ordered Sc3Mg0.5Zn0.5O (Fm-3m, cubic), ε_biax = -0.8% in the (110) plane; DFT-r2SCAN; volume: 17.0 Å³/atom
As2 Fe1 U1 (P4/nmm, tetragonal), uniaxially strained by +1% along [100]; PET-OMat-S (machine-learned potential); volume: 17.5 Å³/atom
Re5Fe (Cmmm); DFT-r2SCAN; volumetric mass density: 19.20 g/cm^3; ⟨dNN⟩: 2.697 Å; unit-cell parameter c: 3.865 Å; average distance from the Re site to its 12 nearest neighbors: 2.722 Å
Si4CSn2Ge (P1); DFT-HSE06; DOS near EF (about ±0.4 eV): 0.214 states/eV per atom
Co3 Pd2 (P-3m1, trigonal); EAM (force field); Voigt–Reuss–Hill shear modulus: 59.32 GPa; Young's modulus E in the Hill approximation: 160.8 GPa; elastic stiffness coefficient c11: 270.6 GPa; elastic stiffness coefficient c12: 161.5 GPa; elastic stiffness coefficient c13: 127.1 GPa; elastic stiffness coefficient c33: 297.1 GPa
Bi1 Na2 S2 Sc1 Se2 (P2/m, monoclinic), (001) plane strained biaxially by +1.5%, remaining dimensions unchanged; vdW-DF-cx (remark: doubtful); me*: 0.81 mₑ
S1 Se2 (P21, monoclinic), (001) plane strained biaxially by -3.6%, remaining dimensions unchanged; DD-PBE0; calculated E_gap: 2.35 eV
Ac1 Bi1 K2 S4 (P2/m, monoclinic), same cell size and shape as K2AcBiSe4; r2SCAN-L; me*: 0.40 mₑ
As1 Se1 U1 (I4/mmm, tetragonal); DFT-r2SCAN; magnetization M: 0.83 μB per atom; vs expt.: As1 Se1 U1 (P4/nmm): saturation moment per atom 0.43 μB (4.2 K, spontaneous moment from easy-axis magnetisation)
Mo4Co4SiGe3 (P-43m); PET-OMat-S (machine-learned potential); lowest q = 0 optical phonon frequency ν_opt (minus sign if imaginary): 125.3 1/cm
Co1 Ni5 Pd1 (Imm2, orthorhombic); EAM (force field) (remark: without LO-TO splitting); top zone-centre optical mode: 298 1/cm
Au2 Fe3 Ho1 (P6/mmm, hexagonal), same cell size and shape as HoFe3Cu2; MVS; DOS near EF (about ±0.2 eV): 1.087 states/eV per atom; spin polarization near EF: -71.73 %; maximum local spin moment: 3.742 μ_B
Ag1 Bi1 F1 La1 (P4/nmm, tetragonal); DFT-HSE06; E_f: -1.82 eV per atom
Fe2 In3 (P-3m1, trigonal); DFT-HSE06; DOS near EF (about ±0.2 eV): 0.252 states/eV per atom; spin polarization near EF: -9.78 %; maximum local spin moment: 2.909 μ_B
Ba2 O5 W1 (Pnma, orthorhombic); DFT-r2SCAN; calculated min. direct gap: 3.271 eV; vs expt.: band gap 3.9 eV (powder, UV-vis diffuse reflectance)
Be1 N2 O1 Zn3 (P4/mmm, tetragonal); LAK; volume: 10.5 Å³/atom
NpAl3 (Pm-3m), +3% uniaxial strain along [110]; DFT-PBEsol (remark: not the ground state); lowest q = 0 optical phonon frequency ν_opt (minus sign if imaginary): 170.6 1/cm
Al4 Co1 Ir2 Ni1 (P4mm, tetragonal); DFT-PBEsol; DOS near EF (about ±0.2 eV): 0.354 states/eV per atom; spin polarization near EF: 18.61 %; Voigt–Reuss–Hill shear modulus: 106.8 GPa; Young's modulus E in the Hill approximation: 274.4 GPa; elastic stiffness coefficient c11: 334.7 GPa; elastic stiffness coefficient c12: 139.0 GPa
Ca1 Ga4 O7 (C2/c, monoclinic), uniaxially strained by +1.5% along [010]; DFT-HSE06; calculated E_gap: 4.37 eV
Ag2FeCuP2O8 (P-4); DFT-HSE06 (remark: doubtful: it relaxed to a cell whose proportions differ from the given one's by over 8%); calculated E_gap: 1.50 eV
A15 Nb3Sn (Pm-3n); rSCAN; DOS near EF (about ±0.2 eV): 1.440 states/eV per atom
Li2CaMgI6 (R3); DFT-HSE06 (remark: doubtful); me*: 0.37 mₑ
87R-SiC (R3m), +2.4% biaxial strain in the (0001) plane; GFN1-xTB (tight binding); calculated min. direct gap: 2.989 eV; vs expt.: unstrained SiC (3C, F-43m): smallest direct gap 6.0 eV (298 K)
CaMg3La2Ni4 (C222); HISS; calculated E_gap: 0.00 eV
Cr1 Ni3 Pt4 (I4/mmm, tetragonal), uniaxially strained by -3.6% along [001]; DFT-PBEsol; lattice parameter a: 3.837 Å; unit-cell parameter c: 13.95 Å; volumetric mass density: 16.31 g/cm^3; ⟨dNN⟩: 2.583 Å; minimum first-shell distance around Ni: 2.579 Å; d_max from Ni to its first coordination shell: 2.713 Å
hexagonal Ni2Si; WC; DOS near EF (about ±0.2 eV): 0.574 states/eV per atom
Li1 Lu2 O6 Ru1 (C2/m, monoclinic), same cell size and shape as LiLa2RuO6; TASK; magnetization M: 0.30 μB per atom
Ba2 O6 Sc1 Ta1 (Pmm2, orthorhombic); DFT-PBEsol (remark: doubtful); me*: 0.48 mₑ
Ba3 Nb2 Ni1 O9 (P-3m1, trigonal); DFT-r2SCAN (remark: doubtful); mh* (harmonic average over directions): 3.845 mₑ
C14H18Au2Cl4N2 (C2/m, monoclinic), ε_biax = +0.75% in the (001) plane; rVV10; mh* (harmonic average over directions): 1.338 mₑ; strain energy: 0.122 meV atom⁻¹; avg. in-plane stress (+ = tension): 0.232 GPa
N1 Si1 Zr2 (Immm, orthorhombic); DFT-r2SCAN; DOS near EF (about ±0.2 eV): 0.495 states/eV per atom; ⟨vF⟩: 3.892 10⁵ m/s
ordered Hf0.25Zr0.75CoPtIn (P-43m, cubic); BLYP (remark: doubtful: it includes the strain energy of another functional's geometry); E_f: -0.44 eV per atom